1. orthorhombic YTe3 (yttrium telluride) in Cmcm, No. 63, isolated sheet, 2 layers: rev-vdW-DF2 (remark: doubtful) average DOS within approximately ±0.2 eV of the Fermi level 0.242 states/eV per atom
2. trigonal ordered Cd0.25Zn0.75S in P3m1, No. 156, point defect In_Cd, 1 in 4: PBE (remark: doubtful: the moment doesn't fit the electron count, so bands are partly filled on this k-mesh) calculated width of the largest electronic gap close to E_F 1.279 eV, calculated energy gap between occupied and unoccupied states 0.000 eV [experiment: Cd0.25Zn0.75S (alloy, P63mc): band gap 3.2 eV (film, optical absorption)]
3. CsGaS2-mC16 in C2/c, No. 15, (001) slab, 5.5 Å film: PBE calculated band-gap energy 2.77 eV
4. C1b MnNiSb, (110) slab, 6.2 Å film: LDA (remark: doubtful: the average over energy may be far from the value at the Fermi level itself, and can even change the other way) spin polarization P close to the Fermi level 19.63 %